PBE+SOC run on body-centered cubic Au, (111) face, 8.4 Å thick film finished: average DOS within approximately ±0.2 eV of the Fermi level = 0.398 states/eV per atom
PET-OMAD-S+D3(BJ) (machine-learned potential) run on HfZrSeS3, sheet finished: ΔE_mix vs. isostructural 2D HfZrSe4 and 2D HfZrS4 = 0.188 meV per atom
AM05 run on rhombohedral CoCu (R-3m) finished: net magnetization = 0.78 μ_B/atom
AM05 run on orthorhombic TiNbGe4 (F222) finished: average DOS within approximately ±0.4 eV of the Fermi level = 0.355 states/eV per atom
WC run on MoSeS, 2D form (remark: doubtful: it includes the strain energy of another functional's geometry) finished: ΔE_mix vs. isostructural 2D MoS2 and 2D MoSe2 = -1.350 meV per atom
MACE-MPA-0 (machine-learned potential) run on hexagonal BaS (P6_3/mmc) finished: E_f = -1.99 eV per atom [experimental value: BaS (Fm-3m): formation enthalpy -460 kJ/mol, or -2.384 eV/atom (298 K, tabulated standard enthalpy)]
DFT-PBE run on chalcopyrite CuAlS2, (110) face, 7.4 Å thick film finished: ionization energy = 5.48 eV
DFT-PBE run on Ga3Te2S, sheet finished: calculated band gap = 1.75 eV
PBE+D3(BJ) run on orthorhombic Sn3ZnO4 (Pmm2), 2D form, 2-layer stack finished: cleavage energy = 0.45 J m⁻²
DFT-PBEsol run on wurtzite MgTe, (10-10) face, 7.9 Å thick film finished: E_surf = 0.32 J m⁻²
DFT-r2SCAN run on rhombohedral Hf2Zr3CN4 (R-3m) finished: E_f = -1.85 eV per atom
DFT-PBEsol run on La2YLuO6 (P3m1) finished: bulk modulus K = 134 GPa
PET-OMat-S (machine-learned potential) run on cubic Zr3N4 (I-43d), neutral interstitial Li, Zr-rich limit, 28-atom supercell finished: energy of formation = 0.48 eV
DFT-PBE run on FeB-type TiSi (Pnma), (001) surface, 7.5 Å film finished: average DOS within approximately ±0.2 eV of the Fermi level = 1.078 states/eV per atom
DFT-PBE run on zinc-blende SnC, (110) face, 3.6 Å film with H-terminated surfaces finished: slab thickness between the outermost non-H nuclei = 1.809 Å, d_min (non-H atoms only) = 2.175 Å
DFT-PBE run on cubic Li2AuCd (Fm-3m) finished: average DOS within approximately ±0.4 eV of the Fermi level = 0.293 states/eV per atom
DFT-PBEsol run on Cd5AgIn2 (I4/mmm) finished: average DOS within approximately ±0.4 eV of the Fermi level = 0.338 states/eV per atom
PBE+D3 run on GeP, substitutional Si on the P site (site 1 of 3) in a sheet, on 1 of 18 sublattice sites finished: calculated widest DOS gap near the Fermi level EF = 1.099 eV, calculated energy gap between occupied and unoccupied states = 0.358 eV
DFT (LDA) run on tetragonal InBi (P4/nmm), (001) face, 19.6 Å thick film (remark: doubtful: it includes the strain energy of another functional's geometry) finished: E_surf = 0.36 J m⁻²
WC run on TiCuSb (P63/mmc), (10-10) surface, 7.8 Å film finished: calculated band gap = 0.00 eV
HSE06+D3(BJ) run on CdH2O2, substitutional F on the O site in a sheet, on 1 of 14 sublattice sites finished: calculated widest DOS gap near the Fermi level EF = 3.561 eV, calculated energy gap between occupied and unoccupied states = 0.000 eV
optB88-vdW run on Ga2NP (R3m), (11-20) surface, 3.6 Å film finished: EA = 3.71 eV
DFT-PBE run on Ti3Nb2N5 (I4/mmm), (110) surface, 4.3 Å film finished: workfunction = 2.62 eV
DFT-PBE run on orthorhombic Pb2SnSe3 (Immm), (100) face, 6.4 Å thick film (remark: doubtful) finished: workfunction = 4.26 eV